{"formula": "MgNi₂Bi", "sg": "P3", "xc": "r2SCAN+rVV10", "mean atomic volume [A^3/atom]": 17}
{"formula": "Ta2Au2Ge", "sg": "P4/mbm", "xc": "r2SCAN", "mean atomic volume [A^3/atom]": 18}
{"formula": "FeNiSb", "sg": "F4̄3m", "xc": "r2SCAN", "mean atomic volume [A^3/atom]": 16}
{"formula": "CuCoO₂", "sg": "I2₁3", "xc": "r2SCAN+U", "mean atomic volume [A^3/atom]": 16, "experiment": "CuCoO2 (R-3m): volume 10.05 Å³/atom (diffraction)"}
{"formula": "NaFeS₂", "sg": "I4̄2d", "xc": "r2SCAN", "mean atomic volume [A^3/atom]": 23, "experiment": "NaFeS2 (I222): volume 22.84 Å³/atom (diffraction)"}
{"formula": "Hf₅Ni₇Cu₅Al₃", "sg": "R3m", "xc": "PBEsol", "mean atomic volume [A^3/atom]": 14}
{"formula": "Li2RhO3", "sg": "C2/m", "xc": "r2SCAN", "mean atomic volume [A^3/atom]": 9}
{"formula": "Mn4Si3", "sg": "I222", "xc": "r2SCAN", "mean atomic volume [A^3/atom]": 13}
{"formula": "Be₁₅SiB₂C₆", "sg": "Pmmn", "xc": "r2SCAN", "mean atomic volume [A^3/atom]": 7}
{"formula": "Sn₃Si₃Bi", "sg": "P1", "xc": "r2SCAN", "mean atomic volume [A^3/atom]": 30}
{"formula": "CaSeO₄", "sg": "P2/c", "xc": "r2SCAN", "mean atomic volume [A^3/atom]": 12}
{"formula": "Co5Ti7N6", "sg": "P4/mmm", "xc": "r2SCAN", "mean atomic volume [A^3/atom]": 10}
{"formula": "Al₂V₂O₇", "sg": "C2/c", "xc": "HSE06", "mean atomic volume [A^3/atom]": 11}
{"formula": "MgSnSe", "sg": "Imm2", "xc": "r2SCAN+rVV10", "mean atomic volume [A^3/atom]": 29}
{"formula": "ThFe₂B₂", "sg": "I4/mmm", "xc": "r2SCAN", "mean atomic volume [A^3/atom]": 13}
{"formula": "LiZn₂InTe₄", "sg": "I4̄2m", "xc": "HSE06", "mean atomic volume [A^3/atom]": 31}
{"formula": "Bi₂NiHfO₆", "sg": "P2₁/c", "xc": "r2SCAN+U+rVV10", "mean atomic volume [A^3/atom]": 13}
{"formula": "Ag₂InSbO₆", "sg": "P1̄", "xc": "r2SCAN+rVV10", "mean atomic volume [A^3/atom]": 13}
{"formula": "NH₄CrCl₃", "sg": "P2₁/c", "xc": "r2SCAN+rVV10", "mean atomic volume [A^3/atom]": 14}
{"formula": "Cu₂Zn₂MnSnO₆", "sg": "Pm", "xc": "r2SCAN+U", "mean atomic volume [A^3/atom]": 13}
{"formula": "TiGeMoO6", "sg": "P-421m", "xc": "r2SCAN+U", "mean atomic volume [A^3/atom]": 10}
{"formula": "Zn₂InN", "sg": "P3m1", "xc": "r2SCAN", "mean atomic volume [A^3/atom]": 18}
{"formula": "alpha-BeSO₄", "xc": "r2SCAN+rVV10", "mean atomic volume [A^3/atom]": 11, "experiment": "volume 11.59 Å³/atom (diffraction)"}
{"formula": "PbSi₆", "sg": "Cmcm", "xc": "r2SCAN", "mean atomic volume [A^3/atom]": 20}